DFT results

Cu<sub>2</sub>GeSe<sub>3</sub> (Cm) | PBEsol | incompressibility: 69 GPa
MgHg<sub>2</sub>Zn<sub>2</sub>Te<sub>5</sub> (C222) | PET-OMat-S (machine-learned potential) | modulus of rigidity (Hill average): 16.20 GPa | Hill Young's modulus E<sub>H</sub>: 42.34 GPa | maximum zone-centre vibrational frequency of the computational cell: 245.7 cm-1 | total-energy difference E − E(ordered I-4m2): 0.200 meV atom⁻¹ | ν<sub>H</sub>: 0.307 | longitudinal wave velocity of the polycrystalline aggregate: 3.130 km s⁻¹
IrMn<sub>7</sub> (Fm-3m), uniaxial strain ε = +0.5% along [001] | r2SCAN (remark: doubtful) | V/N: 15.1 Å^3/atom
InAs<sub>7</sub>O<sub>12</sub> (P1) | r2SCAN+D3(BJ) | electron effective mass m*: 1.64 m_0
AgCu2MnSe4 (Ama2) | HSE06 | calculated electronic band gap: 0.00 eV
Rh3Co2 (Cmmm) | r2SCAN | density of states within about 0.2 eV of the Fermi energy: 0.929 states/eV per atom | degree of spin polarisation around E<sub>F</sub>: -10.27 % | maximum local spin moment: 2.205 Bohr magnetons
Hf2ZrGeO8 (C2/m) | PBEsol | V/N: 11.7 Å^3/atom
TaV<sub>2</sub>C<sub>2</sub> (R-3m), +0.8% equibiaxial strain in (11-20) | PBEsol | V/N: 11.1 Å^3/atom
C<sub>2</sub>H<sub>6</sub>Zn (P2<sub>1</sub>/c), 3 GPa | LDA (remark: doubtful) | electron effective mass m*: 1.79 m_0
NaHCl<sub>2</sub> (Pnnm), uniaxial strain ε = +1.5% along [010] | r2SCAN | electron effective mass m*: 0.42 m_0
NpRh2Ge2 (I4/mmm) | rVV10 | V/N: 18.4 Å^3/atom
Ir3Rh3Pt2Al8 (Fmm2), Fmm2 order with 57% unlike pairs | rev-vdW-DF2 | density of states within about 0.4 eV of the Fermi energy: 0.276 states/eV per atom
CdZn<sub>2</sub>STe<sub>2</sub> (C222), -2% equibiaxial strain in (001) | HSE06 | largest Zn–ligand distance in the first coordination shell: 2.661 Å | perpendicular strain ε<sub>⊥</sub> along the (001) normal: 1.710 %
bismuthinite (Bi<sub>2</sub>S<sub>3</sub>) (Pnma), -1.5% equibiaxial strain in (100) | CAM-B3LYP | calculated direct gap E<sub>g</sub>,dir: 4.523 eV [experimental value: Bi2S3 (Pnma): smallest direct gap = 1.7 eV (electrodeposited film)]
Nb<sub>3</sub>Au<sub>2</sub> (I4/mmm), +1% equibiaxial strain in (001) | r2SCAN | V/N: 17.9 Å^3/atom [experimental value: unstrained Nb3Au2 (I4/mmm): volume = 17.34 Å³/atom (diffraction)]
Hf<sub>3</sub>TiTa<sub>4</sub>Si<sub>4</sub> (Amm2), uniaxial strain ε = -1% along [010] | r2SCAN | unit cell dimension a: 5.385 Å | unit cell dimension b: 5.330 Å | lattice parameter c: 14.48 Å | calculated density: 11.34 g cm⁻³ | mean nearest-neighbor separation: 2.692 Å | minimum first-shell coordination distance d<sub>min</sub> of Hf: 2.698 Å
Mn<sub>3</sub>Ga<sub>5</sub> (Pmmm) | r2SCAN | density of states within about 0.2 eV of the Fermi energy: 0.469 states/eV per atom | degree of spin polarisation around E<sub>F</sub>: -11.60 % | maximum local spin moment: 3.513 Bohr magnetons
Hg<sub>5</sub>S<sub>2</sub>SeTe<sub>2</sub> (C2/m) | EV93 | density of states within about 0.2 eV of the Fermi energy: 0.391 states/eV per atom
Ti<sub>4</sub>RhCu (Cmmm) | PET-MAD-S 1.6 (machine-learned potential) | V/N: 15.3 Å^3/atom
ScGeNO2 (Imma) | r2SCAN | electron effective mass m*: 0.90 m_0
Xe (Fmmm) | LAK (remark: doubtful: it includes the strain energy of another functional's geometry) | E − E<sub>bcc</sub>: 14.78 meV atom⁻¹
RuLaBa2O6 (R-3) | mBJ | maximum local spin moment: 2.116 Bohr magnetons [experimental value: RuLaBa2O6 (P-1): ordered moment = 1.96 μB (powder, for Ru, neutron diffraction)]
Ti<sub>6</sub>NO (R-3) | PBEsol | formation energy: -1.29 eV/atom
VNi<sub>3</sub> (P6<sub>3</sub>/mmc) | HSE06 | calculated electronic band gap: 0.00 eV
Ru<sub>3</sub>PtAl<sub>4</sub> (R-3m), +1.5% equibiaxial strain in (0001) | MVS (remark: doubtful: the average over energy may be far from the value at the Fermi level itself, and can even change the other way) | density of states within about 0.2 eV of the Fermi energy: 0.330 states/eV per atom
BeHgGeSe4 (I-4) | r2SCAN | elastic Debye temperature θ<sub>D</sub>: 230.2 K
FeAl<sub>5</sub> (P-62m), spin-polarized, FM | PBEsol | V/N: 14.2 Å^3/atom
Y<sub>4</sub>Ag<sub>4</sub>Se<sub>3</sub>STe<sub>4</sub> (Pm), shear strain of +3.6% between the [001] and [010] directions | r2SCAN | electron effective mass m*: 0.56 m_0
Mn<sub>2</sub>GeBr<sub>6</sub> (P-31c) | PBEsol+SOC (remark: doubtful: it includes the strain energy of another functional's geometry) | relative energy taking the P-31m atomic ordering with 67% unlike-species pairs as zero: 0.091 meV atom⁻¹
Ti5C4N (Immm), +1.5% biaxial strain in the (010) plane | r2SCAN | V/N: 10.3 Å^3/atom
WV3O8 (P2/m), +3.6% shear strain between [010] and [001] | PBEsol | density of states within about 0.4 eV of the Fermi energy: 0.484 states/eV per atom | degree of spin polarisation around E<sub>F</sub>: 63.01 % | maximum local spin moment: 1.334 Bohr magnetons | energy difference ΔE with respect to the unstrained lattice: 5.124 meV atom⁻¹ | shear stress σ<sub>s</sub>: 4.510 GPa
Ti<sub>5</sub>TaSiC<sub>3</sub> (P3m1) | r2SCAN | unit cell dimension a: 3.048 Å | lattice parameter c: 16.80 Å | calculated density: 5.951 g cm⁻³ | mean nearest-neighbor separation: 2.223 Å